compound	symmetry	functional	ion-clamped dielectric constant (r²SCAN)	experiment
Hf(HPO$_{3}$)$_{2}$	P$\bar{3}$m1	r2SCAN meta-GGA	2.94	-
TlZnCl$_{3}$	P6$_{3}$/mmc	r2SCAN meta-GGA	3.87	-
beta-ZrNCl	-	r2SCAN meta-GGA	5.17	electronic permittivity 5 (in the basal plane, optical reflectivity)
Cs$_{2}$Mg$_{2}$(SO$_{4}$)$_{3}$	P3	r2SCAN meta-GGA	2.26	-
HgZnSeS	P3m1	r2SCAN meta-GGA	7.58	-
Ag2TiO3	C2/m	r2SCAN meta-GGA	6.79	-
RbScO$_{2}$	P6$_{3}$/mmc	r2SCAN meta-GGA	3.76	-
LiAl$_{3}$O(BO$_{4}$)(BO$_{3}$)	P2$_{1}$/m	r2SCAN meta-GGA	2.90	-
Cs$_{2}$KBiCl$_{6}$	P2$_{1}$/c	r2SCAN meta-GGA	2.80	-
LaTaO$_{2}$F$_{4}$	I4/m	r2SCAN meta-GGA	3.24	-
Cs$_{2}$NiF$_{6}$	Fm$\bar{3}$m	r2SCAN meta-GGA	2.26	-
Tl$_{2}$BaF$_{4}$	I4/mmm	r2SCAN meta-GGA	3.41	-
C$_{5}$H$_{3}$O$_{4}$	P2$_{1}$/c	r2SCAN meta-GGA	2.21	-
Tl2SnO3	C2/m	r2SCAN meta-GGA	6.41	-
Li$_{4}$TeI$_{2}$	R$\bar{3}$m	r2SCAN meta-GGA	3.56	-
SrCa$_{2}$Sb$_{2}$	P$\bar{3}$m1	r2SCAN meta-GGA	7.00	-
Li$_{2}$TiF$_{6}$	P$\bar{3}$1m	r2SCAN meta-GGA	2.46	-
InAlF4	C2/c	r2SCAN meta-GGA	3.39	-